## CsSrBr3 (R3c), (11-20) surface, 16.7 Å film
SCAN+rVV10 results
E_vac − E_CBM: 2.09 eV

## Be2CuGaSe4 (I-42m, no. 121), Co substituting for Cu, 1 in 4
PBEsol results
M_tot per cell: 1.999 Bohr magnetons
largest local spin magnetic moment μ_spin: 1.670 Bohr magnetons

## NaZr3O6 (Cm, no. 8)
r²SCAN results
mean nearest-neighbour (NN) distance of zirconium for a coordination number of 6: 2.144 Å

## TaMoAs2 (P-3m1), (10-10) surface, 8.6 Å film
PBEsol results
E_vac − EF: 4.60 eV

## TaW3Se8 (Pmm2, no. 25)
r2SCAN+D3(BJ) results
lattice parameter a: 3.339 Å
cell length b: 12.96 Å
length of lattice vector c: 5.786 Å

## Y3Ir2Ga9 (C2/m), Si substituting for Ga (8-fold site), 1 in 18
HSE06 results
average DOS within approximately ±0.4 eV of the Fermi level: 0.202 states/eV per atom

## SmNi2Ge2(100) surface (I4/mmm, no. 139), 8.1 Å film
PBEsol results
E_vac − EF: 3.98 eV

## Zr2Co3Si5 (C2/c), neutral Si-on-Co antisite (5-fold site), 40-atom cell
r²SCAN results
average DOS within approximately ±0.4 eV of the Fermi level: 0.304 states/eV per atom
spin polarization ratio near the Fermi energy: -2.33 %
M_tot per cell: 1.562 Bohr magnetons
largest local spin magnetic moment μ_spin: 0.506 Bohr magnetons

## HfTi5In6 (Immm)
r²SCAN results
average DOS within approximately ±0.4 eV of the Fermi level: 0.734 states/eV per atom

## CaAuAs(11-20) surface (P-6m2, no. 187), 19.5 Å film
rev-vdW-DF2 results
average DOS within approximately ±0.2 eV of the Fermi level: 0.278 states/eV per atom

## IrB(11-20) surface (P-6m2, no. 187), 10.6 Å film
r²SCAN results
surface energy σ: 2.33 J/m2

## HfTa5N6 (P-3m1, no. 164), Nb substituting for Hf, 1 in 4
r²SCAN results
lattice parameter a: 2.923 Å
length of lattice vector c: 17.65 Å
average nearest-neighbor distance at the 6-coordinate dopant site: 2.273 Å
per-atom volume change ΔV/V0: -0.377 %

## GdNbO4 (C2/c, no. 15)
CAM-B3LYP results
calculated largest spacing between adjacent energy levels near the Fermi level: 8.219 eV
calculated gap between the highest occupied and lowest unoccupied levels: 8.219 eV
largest local spin magnetic moment μ_spin: 6.846 Bohr magnetons
observed: optical gap = 4.93 eV (from a fit that allows for excitons, at an unstated temperature, by diffuse reflectance, on a powder)

## ordered Ta0.5Nb0.5Mo(110) surface (P4/mmm, no. 123), 6.8 Å film
PBEsol results
E_vac − EF: 4.69 eV

## CsCl-type PuSe, neutral Se vacancy, 32-atom cell, Se-rich
PBEsol results
formation energy E_f: 3.90 eV

## Rb19BaCu4Sb8 (Cm)
HSE06 results
remark: doubtful: the moment doesn't fit the electron count, so bands are partly filled on this k-mesh
calculated largest spacing between adjacent energy levels near the Fermi level: 1.175 eV
calculated gap between the highest occupied and lowest unoccupied levels: 0.000 eV
largest local spin magnetic moment μ_spin: 0.117 Bohr magnetons

## InAl3As3Sb(010) surface (Cm, no. 8), 8.3 Å film
HSE06 results
calculated VBM–CBM gap: 1.69 eV

## Ba5Ca (Amm2), (010) surface, 6.4 Å film
PET-OMAD-S (machine-learned potential) results
remark: doubtful: the cells may differ in a second way, such as a distortion that only some of them made, so their differences needn't come from the stated change
surface energy σ: 0.29 J/m2

## BiCrF6 (R-3, no. 148), neutral Cr self-interstitial, 32-atom cell
r²SCAN results
largest host-atom relaxation distance: 0.928 Å

## MnSn(10-11) surface (P6/mmm, no. 191), 4.2 Å film
r²SCAN results
net magnetization: 1.94 μB per atom

## Ir3Zn7(100) surface (C2/m, no. 12), 6.7 Å film
r²SCAN results
surface energy σ: 1.84 J/m2

## Mg3PdAu5Zn3 (Imm2, no. 44)
r²SCAN results
bulk modulus B0: 114 GPa

## In2CrTeO8(010) surface (Cmmm, no. 65), 6.9 Å film
r²SCAN results
largest local spin magnetic moment μ_spin: 1.804 Bohr magnetons

## karelianite (V2O3), (11-20) surface, 9.5 Å film
r2SCAN+D3(BJ)-ATM results
net magnetization: 0.80 μB per atom